Computed values

NbAs (P-6m2), (11-22) surface
functional: DFT (r2SCAN)
specific surface energy: 2.04 J m⁻²

YAg2Zn3 (P6/mmm), (11-21) surface
functional: DFT (r2SCAN)
specific surface energy: 1.20 J m⁻²

Co2Cu3 (R-3m, rhombohedral)
functional: DFT (r2SCAN)
formation energy from the elements: 0.10 eV/atom

Cu2GaSe2S (Cc, monoclinic)
functional: hybrid DFT (HSE06)
formation energy from the elements: -0.47 eV/atom

MgZn15Nb8N24 (P1, triclinic)
functional: r²SCANh
calculated E_g: 3.09 eV

Zn3BeO4 (Pmn21, orthorhombic)
functional: hybrid DFT (HSE06)
calculated E_g: 3.47 eV

Mg2CdTeSe2(100) (Cmc21, orthorhombic)
functional: DFT (r2SCAN)
specific surface energy: 0.34 J m⁻²

Sr7CdAl12O24Se2 (R3m, rhombohedral)
functional: hybrid DFT (HSE06)
calculated SOC-corrected band gap: 3.80 eV
crystal density: 3.33 g/cm³
energy relative to competing phases: 17 meV per atom

MnNb2O6 (Pbcn)
functional: r²SCAN+U
volume: 11.8 A^3/atom
lab value: volume = 11.73 Å³/atom (diffraction)

AlGeTe (R-3m, rhombohedral), scheme: MBD-FI, parts: layers
functional: HSE06+MBD-FI (on r²SCAN+rVV10's structures)
HSE06+MBD-FI exfoliation energy: 13.4 meV Å⁻²

PbCN2 (Pnma, orthorhombic)
functional: G0W0@r²SCAN
one-shot GW band gap: 2.95 eV

Au6InAl2 (C2/c, monoclinic)
functional: DFT (r2SCAN)
B_0: 105 GPa